- Li₂NbOsO₆ (R3, #146): SevenNet-0 (machine-learned potential) incompressibility 115 GPa
- HfO2 (Pa-3): PET-MAD-S 1.6+D3(BJ) (machine-learned potential) cell volume per atom 11.4 Å³ per atom [measured: HfO2 (P21/c): volume 11.53 Å³/atom (diffraction)]
- MgZn₂O₃ (P3m1, #156), +3% biaxial strain in (0001), no Poisson relaxation: vdW-DF-C09 calculated E_g (direct) 1.211 eV [measured: MgZn2O3 (alloy, P63mc): band gap 3.99 eV (film, optical transmission)]
- h-BN-type MgO: rigid-ion Morse (force field) cell volume per atom 11.3 Å³ per atom [measured: MgO (Fm-3m): volume 9.34 Å³/atom (diffraction)]
- BPS₄ (I222, #23): rev-vdW-DF2 (remark: without LO-TO splitting) highest-frequency Γ mode without LO–TO splitting 713 1/cm
- CdS (P6₃/mmc, #194), +2% (112̄0) biaxial strain: PET-OMat-S (machine-learned potential) E_strained − E_unstrained 5.051 meV atom⁻¹, half-trace of the in-plane stress tensor (compression negative) 1.915 GPa
- Y₂HgZrO₆ (P2₁/c, #14): MACE-MPA-0+D3(BJ) (machine-learned potential) (remark: without LO-TO splitting) highest-frequency Γ mode without LO–TO splitting 671 1/cm
- Ce₂CoZrO₆ (Fm3̄m, #225): DFT-HSE06 magnetic moment per atom 0.29 μ_B/atom
- In₂B₄Sb₃P₃ (Amm2, #38): PET-OMat-S (machine-learned potential) (remark: doubtful: it includes the strain energy of another functional's geometry) enthalpy of formation 0.30 eV atom⁻¹
- B2 VRu (Pm3̄m, #221): DFT-r2SCAN cell volume per atom 13.3 Å³ per atom [measured: volume 13.37 Å³/atom (diffraction)]
- MnGa₂SnO₆ (P6̄m2, #187): DFT-PBEsol enthalpy of formation -1.50 eV atom⁻¹
- Cd2SSe (R3m), +5.4% shear strain between [11-20] and [0001]: vdW-DF2 E_strained − E_unstrained 2.876 meV atom⁻¹, shearing stress (τ) 0.580 GPa
- SnCdSSe (Pmc21), on the lattice of SnGeSSe: r2SCAN+rVV10 electronic DOS in a window of about ±0.4 eV centered on the Fermi energy 0.160 states/eV per atom
- Pb₂SnTiO₆ (P4mm, #99), [100] axis strained uniaxially by -2%: DFT-PBEsol calculated E_gap 2.18 eV
- Ga₂AlPAs₂ (C2, #5), +2.25% biaxial strain in (001), no Poisson relaxation: GFN1-xTB (tight binding) E_strained − E_unstrained 9.093 meV atom⁻¹, half-trace of the in-plane stress tensor (compression negative) 2.745 GPa
- CdGeP₂ (R3m, #160), +3% (0001) biaxial strain: DFT-PBEsol electronic DOS in a window of about ±0.2 eV centered on the Fermi energy 0.240 states/eV per atom, mean carrier speed at the Fermi energy 3.451 10⁵ m/s, E_strained − E_unstrained 14.61 meV atom⁻¹, half-trace of the in-plane stress tensor (compression negative) 3.444 GPa
- YSc₂In₂N₅ (R3̄m, #166): DFT-PBEsol incompressibility 189 GPa
- ordered Y₃Sc₀.₅In₀.₅N₄ (C2/m, #12): PET-OMat-S (machine-learned potential) cell volume per atom 14.1 Å³ per atom
- InAs (Pmmn, #59): PBE+D3(BJ) electronic DOS in a window of about ±0.2 eV centered on the Fermi energy 0.359 states/eV per atom
- KLiPb2Cl6 (P4/mmm): DFT-PBE calculated E_g (direct) 2.154 eV
- BiNbO₄ (I4̄m2, #119), under an applied pressure of 10 GPa: DFT-PBE a 3.942 Å, c 11.67 Å, volumetric mass density 6.698 g/cm^3, mean nearest-neighbor separation 2.016 Å, shortest center-to-vertex distance in the O coordination polyhedron 1.977 Å, largest O–ligand distance in the first coordination shell 2.184 Å [measured: BiNbO4 (phase not stated) at ambient pressure: density 7.297 g/cm³ (from XRD lattice parameters)]
- Mg₂TiSn₃O₁₀ (Cm, #8), +0.75% (001) biaxial strain: MACE-MPA-0 (machine-learned potential) cell volume per atom 13.1 Å³ per atom
- W₃VSi₈ (C2/m, #12): DFT-PBEsol cell volume per atom 13.2 Å³ per atom
- cubic WO₃, +1.6% (110) biaxial strain: PET-OMat-S (machine-learned potential) softest optical mode frequency at q = 0 (negative if unstable) -163.6 1/cm